SCAN predicts that β-HgS (F$\bar{4}$3m) (remark: without LO-TO splitting) has a highest optical phonon frequency at Γ of 145 1/cm. In the lab, HgS (F-43m) shows a highest zone-centre phonon of 177 cm⁻¹ (film, optical spectra).
GFN1-xTB (tight binding) gives diamond cubic Si (Fd$\bar{3}$m) (remark: without LO-TO splitting) a highest optical phonon frequency at Γ of 440 1/cm. Measurements on it find a highest zone-centre phonon of 523 cm⁻¹ (298 K, Raman scattering).
PET-MAD-S 1.6 (machine-learned potential) predicts that TaN (P6$_{3}$/mmc) (remark: without LO-TO splitting) has a highest optical phonon frequency at Γ of 673 1/cm.
GGA-PBE gives ordered NaCl$_{0.5}$Br$_{0.5}$ (R$\bar{3}$m) (remark: doubtful; without LO-TO splitting) a highest optical phonon frequency at Γ of 215 1/cm.
optB88-vdW predicts that Ni2Zn2SbAs (P4mm) (remark: without LO-TO splitting) has a highest optical phonon frequency at Γ of 248 1/cm.
PET-MAD-S 1.6 (machine-learned potential) gives ordered Si$_{0.125}$Ge$_{0.875}$ (Amm2) (+2% uniaxial strain along [010], other dimensions held) (remark: without LO-TO splitting) a highest optical phonon frequency at Γ of 373 1/cm.
GGA-PBE predicts that InBiN$_{2}$ (P4/mmm) (remark: without LO-TO splitting) has a highest optical phonon frequency at Γ of 267 1/cm.
SevenNet-l3i5 (machine-learned potential) gives ordered AgTa$_{0.5}$Nb$_{0.5}$O$_{3}$ (R$\bar{3}$) (remark: without LO-TO splitting) a highest optical phonon frequency at Γ of 867 1/cm.